Formula & Space group & Case & Theory & Remark & Result & lab value \\
\hline
GaIn₂AlO₆ & R3, No. 146 & - & GGA-PBE & - & conduction-band effective mass 0.22 m_e & - \\
Al₂CuNi & P4/mmm, No. 123 & (1 1 0) slab, 4.1 Å slab & GGA-PBE & - & electron work function 4.68 eV & - \\
mullite-type Al₄Bi₂O₉ & - & neutral O-site vacancy (site 3 of 4), 30-site supercell, all Δμ = 0 relative to the elemental phases & GGA-PBEsol & doubtful: it includes the strain energy of another functional's geometry & defect formation enthalpy ΔHf 4.88 eV & - \\
CdI2-type GeI₂ & - & - & rev-vdW-DF2 & - & V/N 35.9 Å³/atom & GeI2 (P-6m2): volume 32.94 Å³/atom (diffraction) \\
Sn₂Ge₂Se₇O & - & 2D sheet & GGA-PBE & - & electronic density of states near the Fermi level (within about 0.4 eV) 0.208 states/eV per atom & - \\
Hf3ZrSn4Te16 & - & sheet & PET-OMat-S (machine-learned potential) & - & mixing enthalpy ΔH_mix with respect to ZrSnTe₄ and HfSnTe₄ in the same 2D structure -0.095 meV per atom & - \\
NbTaO₅ & P2/m, No. 10 & - & r2SCAN meta-GGA & - & calculated largest eigenvalue gap in the neighborhood of the Fermi level 2.297 eV; calculated E_gap (HOMO-LUMO) 2.297 eV & - \\
SnGeSeTe & Pm, No. 6 & 2D sheet, 1 ML & r²SCAN+rVV10 & - & hole eff. mass (directional harmonic avg.) 0.144 m_e & - \\
NbTiHfN₃ & Imm2, No. 44 & (0 1 0) slab, 6.5 Å slab & GGA-PBE & doubtful & electronic density of states near the Fermi level (within about 0.2 eV) 0.349 states/eV per atom & - \\
Al₆Tl₆Mg₁₇ & C2, No. 5 & neutral Mg-site vacancy (site 2 of 9), 29-atom simulation cell & DFT-LDA & doubtful & electronic density of states near the Fermi level (within about 0.4 eV) 0.350 states/eV per atom & - \\
ordered Sc₀.₅In₀.₅N & R3̄m, No. 166 & neutral In-site vacancy, in-plane biaxial strain of +2%, (0001) orientation (pseudocubic {111}), 28-atom simulation cell, elemental phases as reference & GGA-PBE & - & defect formation enthalpy ΔHf 4.30 eV & - \\
AlNiO₃ & R3̄, No. 148 & - & GGA-PBEsol & - & mass density 5.061 g/cm3; average nearest-neighbor distance 1.876 Å; a-axis length 4.836 Å; cell length c 12.99 Å; mean Ni–neighbor distance (6 nearest neighbors) 1.946 Å & - \\
Cu2SnS3 & Cc & (010) surface, 5.7 Å film & PBE+D3 & doubtful & electron work function 4.88 eV & - \\
Cu₂SO & - & 2D sheet & GGA-PBE & - & calculated bandgap 0.00 eV & - \\
BaCuB2O5 & C2 & neutral O vacancy (site 1 of 3), 27-atom cell & GGA-PBE & - & average nearest-neighbor outward relaxation at the defect site -0.290 Å; maximum atomic displacement in the host lattice 0.671 Å & - \\
SiGe & P1 & Al substituting for Si (site 3 of 6), 1 in 12 & GGA-PBE & - & substitution energy E_sub 0.55 eV & - \\